{"compound": "W3MoGeSi7", "space_group": "Amm2", "system": "+3% biaxial strain in the (010) plane, other dimensions held", "method": "r²SCAN", "electronic DOS in a window of about ±0.4 eV centered on the Fermi energy [states/eV per atom]": 0.144, "strain-induced change in total energy [meV atom⁻¹]": 40.52, "avg. in-plane stress (+ = tension) [GPa]": 14.79}
{"compound": "TiWCo2", "space_group": "P4/mmm", "method": "PET-OMat-S (machine-learned potential)", "ΔHf [eV per atom]": -0.12}
{"compound": "β-Co", "method": "PBE", "atomic volume [Å3/atom]": 10.9, "measured": "volume = 11.17 Å³/atom (diffraction)"}
{"compound": "rhombohedral Co2FePt4", "space_group": "R-3m, No. 166", "method": "PBEsol", "electronic DOS in a window of about ±0.2 eV centered on the Fermi energy [states/eV per atom]": 0.976, "spin polarization P close to the Fermi level [%]": -53.99, "maximum site-projected spin moment [μ_B]": 2.847}
{"compound": "cubic perovskite KNbO3", "system": "uniaxial strain ε = +2.4% along [111]", "method": "r²SCAN", "strain-induced change in total energy [meV atom⁻¹]": 5.567, "longitudinal stress in uniaxial tension (+) or compression (−) [GPa]": 6.120}
{"compound": "WS2", "space_group": "P63/mmc", "system": "+2% uniaxial strain along [11-20]", "method": "PBEsol", "computed energy band gap [eV]": 0.82, "measured": "unstrained WS2 (P63/mmc): band gap = 1.4 eV (bulk, indirect)"}
{"compound": "cubic Nb3Si", "space_group": "Pm-3m, No. 221", "method": "PBEsol", "unit-cell edge length a [angstrom]": 4.025, "density [g cm⁻³]": 7.816, "average nearest-neighbor distance [angstrom]": 2.846, "measured": "a = 4.211 Å (cubic, Cu3Au type); Nb3Si (Ti3P type, P42/n): density = 7.53 g/cm³"}
{"compound": "monoclinic GePdSiZr", "space_group": "Pm, No. 6", "system": "lattice fixed to that of ZrNiGeSi", "method": "PBEsol", "computed energy band gap [eV]": 0.00}